1. GdCrReB$_6$ (space group Imm2, No. 44): r2SCAN meta-GGA magnetic moment 0.73 μB/atom
2. shandite-type Rh$_3$Tl$_2$S$_2$: r2SCAN+rVV10 density 10.06 g/cm³, cohesive energy 4.46 eV/atom, states at Fermi level 0.56 per eV per atom
3. K$_2$MgNbF$_6$ (space group Fm$\bar{3}$m, No. 225): r2SCAN meta-GGA formation energy -3.08 eV/atom
4. double perovskite Ba$_2$InSbO$_6$: GGA-PBE formation energy -2.10 eV/atom
5. gamma-MnO(OH) (space group P2$_1$/c, No. 14): r2SCAN+U bulk modulus 109 GPa [lab value: bulk modulus 100 GPa (manganite, 300 K, high-pressure powder XRD)]
6. ScMg$_5$Pt$_6$Sn$_3$ (space group P3m1, No. 156): GGA-PBE formation energy -0.79 eV/atom
7. TlMgGaO4 (space group R3m): HSE06 hybrid DFT calculated least direct gap 2.42 eV
8. Cr$_3$ReN (space group P4/mmm, No. 123): r2SCAN meta-GGA formation energy -0.26 eV/atom
9. VSe (space group P4/nmm): r2SCAN+rVV10 formation energy -0.68 eV/atom
10. Ti2FeIrSb2 (space group #160): r2SCAN meta-GGA (remark: the magnetic order is undecided) largest atomic moment 1.90 μB, magnetisation 0.10 T, size of the spin polarisation at Fermi level 83 %, lead of parallel spins over the best other order 1 meV per magnetic atom
11. inverse Heusler Fe$_2$NiSi: r2SCAN meta-GGA largest atomic moment 2.90 μB, magnetisation 1.42 T, size of the spin polarisation at Fermi level 20 % [lab value: saturation moment per atom 1.025 μB (inverse Heusler, Hg2CuTi type, SQUID magnetometry)]
12. Cu$_3$PO$_4$ (space group Pmn2$_1$, No. 31): HSE06 hybrid DFT calculated band gap 1.90 eV
13. BeSnF$_4$ (space group P4/n, No. 85): rev-vdW-DF2 density 4.27 g/cm³
14. TlFeSbI$_6$ (space group P$\bar{1}$, No. 2): r2SCAN+rVV10 density 5.39 g/cm³, energy above competing phases 65 meV/atom, cohesive energy 2.47 eV/atom
15. RbNaHfTe$_3$ (space group C2/c, No. 15): HSE06 hybrid DFT calculated band gap 1.58 eV
16. CaGeP2 (space group I-42d): HSE06 hybrid DFT calculated band gap 1.54 eV